Calculated properties

## Ni4GeSi3 (Pm), +2.4% biaxial strain in the (010) plane, other dimensions held
GGA-PBE results
electronic DOS in a window of about ±0.2 eV centered on the Fermi energy: 0.332 states/eV per atom
mean biaxial stress (tension positive): 6.710 GPa

## In3P2As (I-4m2)
HSE results
calculated direct gap E_g,dir: 1.022 eV

## HfSrO3 (P4/mbm), biaxial ε_∥ = -4.5%, (110) plane
PET-OMAD-S (machine-learned potential) results
lowest optical-branch frequency at the BZ center (negative for an imaginary mode): -143.3 cm⁻¹

## In3Cd2RhCe (P-4m2), biaxial ε_∥ = +2%, (100) plane
GGA-PBEsol results
magnetic moment: 0.1 μB/atom

## Ni2Pd3PtFe2 (Amm2)
GGA-PBE results
magnetic moment: 1.1 μB/atom

## LaFeNi4 (P-6m2)
GGA-PBEsol results
a-axis length: 4.956 angstrom
cell length c: 3.915 angstrom
crystal density: 8.564 g/cm3
nearest-neighbor distance averaged over all atoms: 2.497 angstrom
shortest center-to-vertex distance in the Fe coordination polyhedron: 2.425 angstrom
distance from iron to the furthest atom in its first coordination sphere: 2.425 angstrom

## Hf2GeSiO8 (I-4m2), strained +3% in shear between [110] and [001]
GGA-PBE results
electron effective mass m*: 0.61 m_e

## NiAs-type MoN, uniaxial strain ε = +2% along [1-100]
GGA-PBE results
average volume per atom: 10 Å3/atom
expt.: unstrained MoN (P63mc): volume = 10.01 Å³/atom (diffraction)

## CaCsH3 (Pm-3m)
CHGNet 0.3.0 (machine-learned potential) results
average volume per atom: 20 Å3/atom

## ordered W0.75Mo0.25Se2 (Pmm2), ε = +1.6% along [100], all other strain components zero
rev-vdW-DF2 results
nearest-neighbor distance averaged over all atoms: 2.543 angstrom
shortest center-to-vertex distance in the Mo coordination polyhedron: 2.544 angstrom
distance from molybdenum to the furthest atom in its first coordination sphere: 2.550 angstrom

## TiReS2Se2 (P3m1), at 1.5 GPa
rVV10 results
electronic DOS in a window of about ±0.2 eV centered on the Fermi energy: 0.774 states/eV per atom

## 27R-SiC (R3m)
PBE0 results
calculated band gap E_g: 3.6 eV
expt.: SiC (phase not stated): band gap = 2.9 eV

## ZnCd3Te4 (P-43m)
r2SCAN+D3(BJ) results
calculated direct gap E_g,dir: 1.480 eV

## NiCe2Si3 (P-6m2), uniaxial strain ε = +3% along [11-20]
GGA-PBEsol results
cell length c: 7.834 angstrom
crystal density: 6.268 g/cm3
nearest-neighbor distance averaged over all atoms: 2.527 angstrom
shortest center-to-vertex distance in the Ce coordination polyhedron: 2.924 angstrom
distance from cerium to the furthest atom in its first coordination sphere: 3.129 angstrom
mean ε_trans: -0.940 %

## Ru3PdGeSi3 (Pm)
SevenNet-l3i5 (machine-learned potential) results
E_form: -0.5 eV/atom

## Zn4Se3S (P-43m)
r²SCAN results
crystal density: 5.030 g/cm3
nearest-neighbor distance averaged over all atoms: 2.392 angstrom
a-axis length: 5.595 angstrom
average distance from the Zn site to its 4 nearest neighbors: 2.423 angstrom

## ZnLi2GeO4 (C2/m)
HSE06@PBE results
calculated direct gap E_g,dir: 4.827 eV

## InPdK (F-43m)
MS2 results
electronic DOS in a window of about ±0.2 eV centered on the Fermi energy: 0.535 states/eV per atom

## Zn3S2Se (P3m1), biaxial ε_∥ = -1.2%, (11-20) plane
GW (G0W0 from PBEsol) results
calculated direct gap E_g,dir: 2.328 eV

## Bi2BaTe4, 2D sheet
GGA-PBE results
electron effective mass m*: 0.11 m_e

## InCoRuTa (P4mm)
PET-OMat-S (machine-learned potential) results
remark: without LO-TO splitting
ω_max(Γ): 223 cm⁻¹

## Zn5Pt5Li2 (Cmm2), biaxial ε_∥ = -1.5%, (001) plane
r²SCAN results
electronic DOS in a window of about ±0.4 eV centered on the Fermi energy: 0.315 states/eV per atom

## MoW3GeSi7 (Cm), +3.6% biaxial strain in (001), no Poisson relaxation
GGA-PBEsol results
electronic DOS in a window of about ±0.4 eV centered on the Fermi energy: 0.171 states/eV per atom
E_strained − E_unstrained: 55.49 meV per atom
mean biaxial stress (tension positive): 16.74 GPa

## ordered CdS0.5Se0.5 (Cm), strained +1.5% in shear between [100] and [010]
LDA results
electron effective mass m*: 0.07 m_e

## Ta4SnC3Ge2 (P3m1)
GGA-PBEsol results
E_form: 0.3 eV/atom

## VO2 (Fm-3m)
GGA-PBE results
average volume per atom: 9 Å3/atom
expt.: VO2 (P21/c): volume = 9.84 Å³/atom (diffraction)

## MoW2TaTe8 (Pmm2)
rev-vdW-DF2 results
average volume per atom: 26 Å3/atom

## AlGa4InSb6 (Cm)
PET-OMat-S (machine-learned potential) results
lowest optical-branch frequency at the BZ center (negative for an imaginary mode): 36.69 cm⁻¹

## Ti6Co3Al7 (Pmm2), +3.6% shear strain between [100] and [010]
GGA-PBE results
magnetic moment: 0.0 μB/atom

## TiSi3O8 (C2/m), with the lattice vectors of GeSi3O8
GLLB-SC results
electron effective mass m*: 2.57 m_e

## Ni3PtGeSi3 (Pm)
PET-OMat-S (machine-learned potential) results
E_form: -0.5 eV/atom

## Mo2Nb3HfC3 (P3m1)
GGA-PBE results
average volume per atom: 14 Å3/atom